First-principles data

When ordered CuIn0.5Ga0.5O2 in Pmma, no. 51 is calculated with DFT (LDA), the calculated largest spacing between adjacent energy levels near the Fermi level is 0.386 eV and the calculated energy gap between occupied and unoccupied states is 0.386 eV.

When a V_O (q = 0) center (next to 1 Zr) in ordered PbZr0.5Ti0.5O3 in I4mm, no. 107 (simulation box of 30 atoms) is calculated with hybrid DFT (HSE06), the calculated largest spacing between adjacent energy levels near the Fermi level is 1.420 eV and the calculated energy gap between occupied and unoccupied states is 0.550 eV.

When undoped ZnO (P63mc) is measured, the band gap is 3.2 eV (bulk). We ran DFT (r2SCAN) on N substituting for O in wurtzite ZnO in P63mc (6.25% N) and found that its calculated largest spacing between adjacent energy levels near the Fermi level is 1.012 eV and its calculated energy gap between occupied and unoccupied states is 0.000 eV.

When Mg3Al2N4 in C2/c, no. 15 is calculated with B3LYP, the calculated largest spacing between adjacent energy levels near the Fermi level is 4.617 eV and the calculated energy gap between occupied and unoccupied states is 4.617 eV.

We ran hybrid DFT (HSE06) on Hf substituting for La (site 3 of 3) in La3ScO6 in R3 (1 in 9) and found that its calculated largest spacing between adjacent energy levels near the Fermi level is 3.551 eV, its calculated energy gap between occupied and unoccupied states is 1.117 eV, its net spin magnetic moment per cell is 1 Bohr magnetons and its largest atomic spin magnetic moment is 0.083 Bohr magnetons.

We ran DFT (r2SCAN) on SnGeSe2 in Pmn21 and found that its calculated largest spacing between adjacent energy levels near the Fermi level is 0.634 eV and its calculated energy gap between occupied and unoccupied states is 0.634 eV.

Experimentally, undoped MgSiO3 (enstatite, Pbca) has a band gap of 8.8 eV (300 K, normal-incidence specular reflectance). We ran HSE06@PBE on a Zn_Mg center (site 2 of 2) in HT-clinoenstatite MgSiO3 (site fraction 1/8) and found that its calculated largest spacing between adjacent energy levels near the Fermi level is 6.422 eV and its calculated energy gap between occupied and unoccupied states is 6.422 eV.

When CdZn2Se3 in P3m1, no. 156 is calculated with DFT (r2SCAN), the calculated largest spacing between adjacent energy levels near the Fermi level is 1.327 eV and the calculated energy gap between occupied and unoccupied states is 1.327 eV.

When a neutral As vacancy (next to 6 Na and 3 Sr) in NaSrAs in P-62m (27-atom cell) is calculated with HSE06+D3(BJ), the calculated largest spacing between adjacent energy levels near the Fermi level is 1.077 eV, the calculated energy gap between occupied and unoccupied states is 0.000 eV and the largest atomic spin magnetic moment is 0.030 Bohr magnetons.

When SnC in P63mc is calculated with LAK, the calculated largest spacing between adjacent energy levels near the Fermi level is 1.558 eV and the calculated energy gap between occupied and unoccupied states is 1.558 eV.

When a Sc_Y (q = 0) center (site 3 of 4) in Y9Sc2InN12 in C2/m, no. 12 (simulation box of 24 atoms) is calculated with hybrid DFT (HSE06), the calculated largest spacing between adjacent energy levels near the Fermi level is 1.468 eV and the calculated energy gap between occupied and unoccupied states is 1.468 eV.

When a Bi_Cd center in ordered Cd0.5Zn0.5Te in P3m1, no. 156 (site fraction 1/9) is calculated with DFT-PBE, the calculated largest spacing between adjacent energy levels near the Fermi level is 0.700 eV and the calculated energy gap between occupied and unoccupied states is 0.000 eV.

We ran HSEsol on a two-dimensional (2D) nanosheet of ordered InSe0.5S0.5 (at an in-plane biaxial strain of -1.2%) and found that its calculated largest spacing between adjacent energy levels near the Fermi level is 2.782 eV and its calculated energy gap between occupied and unoccupied states is 2.782 eV.

We ran PBE0@PBE on a V_S (q = 0) center (next to 3 Cd and 1 Zn) in ordered Cd0.5Zn0.5S in P3m1, no. 156 (simulation box of 36 atoms) and found that its calculated largest spacing between adjacent energy levels near the Fermi level is 3.803 eV and its calculated energy gap between occupied and unoccupied states is 3.803 eV.

We ran mBJ on Na2Zn2O3 in P21/c, no. 14 and found that its calculated largest spacing between adjacent energy levels near the Fermi level is 3.188 eV and its calculated energy gap between occupied and unoccupied states is 3.188 eV.

We ran DFT-PBEsol on an O_N center (site 4 of 6) in Al3B5N8 in Cm, no. 8 (site fraction 1/16) and found that its calculated largest spacing between adjacent energy levels near the Fermi level is 2.018 eV and its calculated energy gap between occupied and unoccupied states is 0.000 eV.

When undoped Pd3P2S8 (P-3m1) is measured, the band gap is 2.12 eV. We ran r²SCAN+D3(BJ) on a Si_P center in Pd3P2S8 in P-3m1, no. 164 (site fraction 1/4) (remark: doubtful: the moment doesn't fit the electron count, so bands are partly filled on this k-mesh) and found that its calculated largest spacing between adjacent energy levels near the Fermi level is 1.486 eV and its calculated energy gap between occupied and unoccupied states is 0.000 eV.

We ran DFT-PBE on an O_i (q = 0) center in Al2CTe in R3m, no. 160 (simulation box of 64 atoms) and found that its calculated largest spacing between adjacent energy levels near the Fermi level is 0.324 eV and its calculated energy gap between occupied and unoccupied states is 0.110 eV.

Experiment gives Si3N4 (amorphous) a band gap of 5.0 eV (approximate value). When willemite-II Si3N4 in I-43d, no. 220 is calculated with PBE0, the calculated largest spacing between adjacent energy levels near the Fermi level is 6.252 eV and the calculated energy gap between occupied and unoccupied states is 6.252 eV.

When InAl2N3 in P3m1, no. 156 is calculated with HSE06@PBE, the calculated largest spacing between adjacent energy levels near the Fermi level is 1.655 eV and the calculated energy gap between occupied and unoccupied states is 1.655 eV.

When S-site vanadium in SrSO3 in P21/m, no. 11 (site fraction 1/6) is calculated with DFT-PBEsol, the calculated largest spacing between adjacent energy levels near the Fermi level is 1.736 eV and the calculated energy gap between occupied and unoccupied states is 0.997 eV.

We ran HSE06@PBE on a V_O (q = 0) center (2-fold site) in HfSnSi2O8 in I-4m2, no. 119 (simulation box of 36 atoms) (remark: doubtful) and found that its calculated largest spacing between adjacent energy levels near the Fermi level is 2.196 eV.

We ran HSE06+D3(BJ) on an As_S center (site 1 of 3) in ordered CdS0.5Se0.5 in P1, no. 1 (site fraction 1/6) and found that its calculated largest spacing between adjacent energy levels near the Fermi level is 1.387 eV and its calculated energy gap between occupied and unoccupied states is 0.000 eV.

We ran DFT-PBEsol on a P_O center (next to 2 Ti) in Ba3ZrTi2O9 in Amm2, no. 38 (P doping level: 5.56%) (remark: doubtful) and found that its calculated largest spacing between adjacent energy levels near the Fermi level is 1.112 eV.